First-principles data

r2SCAN meta-GGA gives wurtzite ZnS (at 7.5 GPa) a mean electron effective mass of 0.21 m_e. Experiment gives ZnS (P63mc) at ambient pressure an electron mass of 0.28 m_e (experimental value quoted from Madelung's 1992 compilation).
DFT (PBEsol) gives RbLuS2 (space group R-3m, No. 166) (lattice fixed to that of RbLaS2) a calculated smallest direct gap of 2.700 eV.
DFT-LDA predicts that GeO2 (space group Fm-3m, No. 225) has an energy relative to the rutile structure of 708.6 meV/atom.
revPBE gives TiSiC2 (space group P-4m2, No. 115) a hole mass (harmonic mean over directions) of 1.227 m_e.